Computed values

Compound, Symmetry, Case, Method, Remark, Result, expt.
elpasolite ScNaK2F6, -, -, "HSE06 with independent particles, at 193 nm", -, HSE06 birefringence at 193 nm (if below the direct band gap) 0.000; sub-direct-gap refractive index at 193 nm calculated with the HSE06 hybrid functional 1.49, -
scheelite-type silver pertechnetate (112) surface, I41/a, -, r2SCAN+rVV10, -, VBM depth below vacuum 7.20 eV, -
Ba2Mn2Sb2O, P63/mmc, -, r2SCAN+rVV10, -, formation energy from the elements -1.40 eV/atom, -
Mg2ZnSe2S, Cmc21, -, DD-r2SCANH with spin-orbit coupling, -, calculated energy gap 4.29 eV, -
Ac6OsO12, R-3, -, DFT (r2SCAN), the magnetic order is undecided, largest site-resolved magnetic moment 0.91 Bohr magnetons; magnetic polarization J 0.07 T; energy advantage of parallel spin alignment over the best alternative arrangement 0.0 meV per magnetic atom, -
K2WSe4, Pnma, -, "HSE06, with r2SCAN's spin-orbit correction", -, calculated photodiode Eg 1.79 eV, -
FeNb8, I4/mmm, -, DFT (r2SCAN), the magnetic order is undecided, magnetization M 0.05 μ_B/atom, -
SnHgK2Se4, I-42m, -, DFT (r2SCAN), -, cell volume per atom 29.1 Å^3/atom, volume = 28.27 Å³/atom (diffraction)
AuPrTe2, Pbcm, -, r2SCAN+rVV10, 4f moments left out, magnetization M 0.00 μ_B/atom, -
Y4GeSe3 (001) surface, I4/mmm, -, DFT (r2SCAN), -, specific surface energy 0.68 J/m², -
spinel cadmium indate, Fd-3m, -, perturbation theory (r2SCAN), -, ε∞ (AMSET input) 4.4, -
SnNiSc (201) surface, Pnma, no spin, DFT (r2SCAN), -, work function 3.89 eV, -
KSb3O4Cl2, Amm2, -, strained cells' stresses (r2SCAN+rVV10), -, longitudinal elastic stiffness given to AMSET 92 GPa, -
CuRuO4, Pnc2, -, hybrid DFT (HSE06), -, formation energy from the elements -0.59 eV/atom, -
Zn3CdO4 (331) surface, P-43m, -, r2SCAN+rVV10, may be polar, specific surface energy 1.45 J/m², -
MnAg2SiS4, I-4, start: HSE06, spin-polarised G0W0@HSE06 (with r2SCAN+U's spin-orbit coupling added), -, "HSE06+G0W0 band gap with spin-orbit coupling 3.36 eV; splitting between majority- and minority-spin CBMs (HSE06-based G0W0, SOC included) 0.00 eV; energy of the lowest unoccupied d state above the CBM (G0W0 on HSE06, with SOC) 1.11 eV", -
CsSb2F7, C2/c, -, an optimally tuned hybrid (PBE-based), -, tuned short-range exact-exchange mixing parameter 39.2 %; spread Ω of the Wannier function used in the optimal tuning 0.59 Å², -
Zn3Rh2Ba, Cmcm, -, linear response in r2SCAN, -, electron-phonon coupling constant λ 0.41, -
PbHg5 (100) surface, Pmmn, -, r2SCAN+rVV10, -, work function 4.18 eV, -
K2Cd3GeP4, Cm, -, hybrid DFT (HSE06), -, theoretical density 4.00 g/cm^3; E_compound − E_competing phases 44 meV/atom, -
kermesite (antimony oxysulfide), P-1, -, phonons at Γ and the response to a field (r2SCAN+rVV10), -, total (electronic + ionic) dielectric constant passed to AMSET 27.8; effective POP energy 32 meV, -
Cu4CaP2, P42/mnm, -, DFT (r2SCAN), -, formation energy from the elements -0.51 eV/atom, -
Pd8Fe3, I4/mmm, -, "r2SCAN, from the optical spectrum", -, free-carrier plasma frequency ωp 6.51 eV, -
AgK2P, Cmcm, -, DD-r2SCANH with spin-orbit coupling, -, "bandgap difference (lowest direct − fundamental, DD-r2SCANH) 0.11 eV", -